Computed values

With r²SCAN, we obtain for HgZn3Se2Te2 in Cm a lowest optical phonon frequency at Γ (imaginary shown as negative) of 25.19 cm⁻¹.
With GGA-PBEsol, we obtain for Ca3Sc2O6 in I4/mmm an E_f of -3.2 eV atom⁻¹.
Calculations on 1T-CrS2 with optB88-vdW yield a net spin moment of 0.7 μB/atom.
With GGA-PBEsol, we obtain for tetragonal AuPdTi in #107 (remark: without LO-TO splitting) a highest phonon wavenumber at q = 0 (without LO–TO splitting) of 218 cm⁻¹.
With GGA-PBEsol, we obtain for hexagonal Cu2Ga2LuZr in #187 a density of states within about 0.2 eV of the Fermi energy of 0.672 states/eV per atom, an ωp (basal plane) of 3.336 eV and a ρλ figure of merit for basal-plane transport of 17.07 10⁻¹⁶ Ω m².
Calculations on rhombohedral As3In7P2Sb2 in #160 (-2.25% [1-100] uniaxial strain, lateral dimensions fixed) with GGA-PBEsol yield a calculated energy band gap of 0.0 eV.
Calculations on Ag2CdSnSTe3 in Cm (-1% uniaxial strain along [010]) with HSE yield a calculated minimum direct energy gap of 0.398 eV.
When O2Ti (P42/mnm) is measured, the band gap is 3.0 eV (rutile, direct). With HSE, we obtain for rutile O2Ti a calculated energy band gap of 3.4 eV.
Calculations on rhombohedral Ba2CuSi in #160 with r²SCAN+SOC yield a density of states within about 0.2 eV of the Fermi energy of 0.623 states/eV per atom and a Fermi velocity averaged over the Fermi surface of 3.236 10⁵ m/s.
With r²SCAN, we obtain for MgFeNi2C in P4/mmm (-1% uniaxial strain along [100]) a density of states within about 0.2 eV of the Fermi energy of 0.557 states/eV per atom, a spin polarization near EF of 14.30 % and a max. atomic spin moment ms of 2.396 Bohr magnetons.
With r²SCAN, we obtain for orthorhombic AlIn4P3Sb2 in #44 a directionally averaged hole effective mass (harmonic mean) of 0.122 mₑ.
With r²SCAN+D3(BJ), we obtain for tetragonal AgCdCuSe4Si in #82 a mean atomic volume of 24 Å³ per atom.
With HSE, we obtain for orthorhombic HfPd5 in #65 a mean atomic volume of 16 Å³ per atom.
With PET-OMat-S (machine-learned potential), we obtain for orthorhombic CdMg3Te4 in #25 a mean atomic volume of 35 Å³ per atom.
With HSE, we obtain for In2AlN3 in I-4m2 (+1.5% biaxial strain in the (001) plane) a calculated energy band gap of 1.5 eV.
With HSE, we obtain for tetragonal GeNiPt in #129 a density of states within about 0.2 eV of the Fermi energy of 0.103 states/eV per atom.
With HSE, we obtain for tetragonal AlSb3W2 in #115 a calculated energy band gap of 0.0 eV.
With LDA, we obtain for orthorhombic SiTi in #63 a density of states within about 0.2 eV of the Fermi energy of 0.395 states/eV per atom and a Fermi velocity averaged over the Fermi surface of 3.255 10⁵ m/s.
Measurements on unstrained SiC (R3m) find a volume of 10.33 Å³/atom (diffraction). With Tersoff (force field), we obtain for SiC in I212121 (-1% biaxial strain in the (001) plane) (remark: doubtful: it relaxed to a cell whose proportions differ from the given one's by over 8%) a mean atomic volume of 11 Å³ per atom.
With GGA-PBEsol, we obtain for Li4CuNI2 in Immm a Debye temperature (elastic) of 255.6 K.
Calculations on tetragonal HfO8SiZr2 in #111 with vdW-DF3-opt2 yield a mean atomic volume of 11 Å³ per atom.
Calculations on rhombohedral Cl6SnZr in #148 (+1.6% strain applied along the [0001] axis) with HSE yield a calculated energy band gap of 3.3 eV.
Calculations on monoclinic CN3Nb4 in #6 with HISS+SOC yield a mean atomic volume of 12 Å³ per atom.
With GGA-PBEsol, we obtain for tetragonal H4PdSr2 in #139 a me* of 0.42 mₑ.
With rev-vdW-DF2, we obtain for triclinic Hf3S2Se3Te in #1 a mean atomic volume of 26 Å³ per atom.
With r²SCAN, we obtain for hexagonal GaLa2Ni3 in #187 a room-temperature resistivity of 55 uOhm cm.
Calculations on HfS2Cl2 in P-1 with rVV10 yield a mean atomic volume of 24 Å³ per atom.
Calculations on monoclinic Ag2La2O5 in #12 (-3% isotropic strain within the (100) plane) with r²SCAN yield a mean atomic volume of 15 Å³ per atom.
When unstrained GeSe2 (amorphous) is measured, the optical gap is 2.25 eV. With vdW-DF-cx, we obtain for GeSe2 in P63mc (-4.5% biaxial strain in the (0001) plane) a calculated energy band gap of 0.0 eV.
Calculations on tetragonal O4PbZr in #119 with PET-OMat-S+D3(BJ) (machine-learned potential) yield a mean atomic volume of 15 Å³ per atom.
With r²SCAN, we obtain for tetragonal HfRh6Zr in #123 a basal-plane resistivity due to electron-phonon scattering at 300 K of 11.52 uOhm cm, a 300 K lattice-scattering resistivity along c of 11.15 uOhm cm, an electron-phonon interaction constant lambda of 0.329 and a conduction-electron mean free path at 300 K of 8.586 nm.
Calculations on trigonal HfO6Sc2Sr in #164 with GGA-PBEsol (remark: doubtful) yield a directionally averaged hole effective mass (harmonic mean) of 1.592 mₑ.